Calculated properties

NpOI (P4/nmm, tetragonal) by r²SCAN+SOC => largest spin moment on one atom 3.799 μB, largest orbital moment on one atom, in size 2.668 μB
vanadium telluride (VTe2) (P6_3mc, hexagonal), under 2 GPa pressure by rev-vdW-DF2 => lattice constant a 3.552 Å, lattice constant c 13.04 Å, density 7.135 g/cm³, mean distance to the nearest neighbour 2.675 Å, shortest distance from Te to its first shell of neighbours 2.673 Å, longest distance from Te to its first shell of neighbours 2.679 Å
SbAsTe3 (C2/m, monoclinic) by r²SCAN+D3(BJ) => mean distance from the Sb site to its 6 nearest neighbours 3.035 Å
calcium lithium phosphide (CaLiP) (P6_3/mmc, hexagonal) by DFT (LDA) => hole mass (harmonic mean over directions) 0.244 m_e
TaZn7 intermetallic (Fm-3m, cubic) by DFT-PBEsol => volume 15 Å³/atom
MnCu4In (F-43m), spins parallel by DFT (LDA) => net magnetic moment 0.6 μB/atom
Pu2Rh2In intermetallic (P4/mbm, tetragonal), shear strain of +1.5% between the [110] and [001] directions by PBEsol+D3(BJ) => net magnetic moment 2.0 μB/atom
InGa3Te2Se2 (Cm) by r²SCAN+D3(BJ) => theoretical band gap 0.6 eV
cubic RuSe2 by DFT-HSE06 => theoretical band gap 1.3 eV; vs experimental value: band gap 0.76 eV (single crystal, optical absorption)
BaSrRhPb (R3m), on the lattice of BaSrRhGe by DFT-PBEsol => density of states within about 0.2 eV of the Fermi level 0.804 states/eV per atom, mean Fermi velocity 2.625 10⁵ m/s
Ti4Ag3 intermetallic (I4/mmm, tetragonal) by GAM => volume 18 Å³/atom
lanthanum copper zirconium sulfide (La3CuZrS7) (P6_3, hexagonal), -1.2% isotropic strain within the (10-10) plane by DFT-r2SCAN => mean electron effective mass 0.77 m_e
Yb2NiPdSb2 (P-4m2) by mBEEF (remark: doubtful) => volume 22 Å³/atom
Pt7Pd intermetallic (Fm-3m, cubic), under 12 GPa pressure by OFR2 => volume 14 Å³/atom
Ge3Si7 (Cm, monoclinic) by PET-OMat-S (machine-learned potential) => volume 21 Å³/atom
stannite-type Cu2CdSiTe4 by DFT-r2SCAN => bulk modulus 57 GPa
GdSH (P4/nmm, tetragonal), under 2 GPa pressure by WC => largest spin moment on one atom 6.945 μB
strontium nickel oxide (SrNiO3) (Pm-3m, cubic) by DFT-HSE06 (remark: doubtful) => net magnetic moment 0.0 μB/atom
Ti6CrNi5 intermetallic (Cmmm, orthorhombic) by DFT-r2SCAN => volume 13 Å³/atom
Y2NBi (P4/nmm), +6.75% shear strain between [100] and [001] by DFT-HSE06 => density of states within about 0.2 eV of the Fermi level 0.034 states/eV per atom
orthorhombic In2W3O12, +1.5% isotropic strain within the (001) plane by r²SCAN+D3(BJ)+SOC => energy relative to the unstrained cell 1.631 meV/atom, mean in-plane stress, positive in tension 0.950 GPa
gallium aluminum arsenide (GaAl2As3) (P3m1, trigonal), +3.6% isotropic strain within the (0001) plane by PET-OMat-S+D3(BJ) (machine-learned potential) => volume 24 Å³/atom
rubidium potassium niobium oxide (Rb2KNb3O9) (P3m1, trigonal), under 3 GPa pressure by DFT-PBEsol => median energy of the optical transitions 5.413 eV
HfSc2Pt2Ag3 intermetallic (Amm2, orthorhombic) by DFT-r2SCAN => density of states within about 0.2 eV of the Fermi level 0.552 states/eV per atom